crystal & symmetry & system & theory & remark & result & measured \\
\hline
tetragonal Sc3Ni2Ga & P4/mmm & - & PET-OMat-S (machine-learned potential) & - & volume 17 Å³/atom & - \\
WS & I41md & - & PET-MAD-S 1.6 (machine-learned potential) & - & volume 14 Å³/atom & - \\
orthorhombic Zr4TaAl & Amm2 & - & r²SCAN+rVV10 & - & formation energy -0.1 eV/atom & - \\
rhombohedral Ti3S & R-3c & - & HSE12s+SOC & - & volume 17 Å³/atom & - \\
orthorhombic MnCo & Pmma & - & r2SCAN & - & density of states within about 0.2 eV of the Fermi level 0.827 states/eV per atom; mean Fermi velocity 3.136 10⁵ m/s & - \\
rhombohedral ordered ScSi0.5Ge0.5S3 & R3 & on the lattice of Sc2SiGeSe6 & HSE06+D3(BJ) & - & calculated smallest direct gap 2.248 eV & - \\
rock-salt LaO & Fm-3m & -1.5% biaxial strain in the (001) plane & CHGNet 0.3.0 (machine-learned potential) & - & volume 17 Å³/atom & - \\
hexagonal RuSi2Al6 & P-62m & - & PBEsol & - & volume 16 Å³/atom & - \\
tetragonal Cs2CaH2F2 & I4/mmm & at 2 GPa & HSE06 & - & calculated smallest direct gap 4.578 eV & - \\
trigonal VWSe2Te2 & P3m1 & - & SCAN & doubtful: it includes the strain energy of another functional's geometry & formation energy -0.4 eV/atom & - \\
orthorhombic ordered Hf0.5Zr0.5O2 & Pmmn & 2 + 2 superlattice & r2SCAN & - & volume 11 Å³/atom & - \\
tetragonal Zn5In2S8 & I-4m2 & - & HISS & - & calculated smallest direct gap 3.139 eV & Zn5In2S8 (P3m1): band gap = 2.88 eV (powder, diffuse reflectance) \\
orthorhombic BaLaAgS3 & Cmcm & +3% uniaxial strain along [001] & PBEsol & - & lowest optical phonon at the zone centre (negative if imaginary) 48.93 cm⁻¹ & - \\
tetragonal Bi2O2Se & I4/mmm & +3% biaxial strain in the (100) plane, other dimensions held & r2SCAN & - & lowest optical phonon at the zone centre (negative if imaginary) -65.21 cm⁻¹ & - \\
orthorhombic NbRhCo2Ni2 & Imm2 & - & MS1 & - & net magnetic moment 0.7 μB/atom & - \\
cubic Mg4Te3O & P-43m & - & PBEsol & - & volume 26 Å³/atom & - \\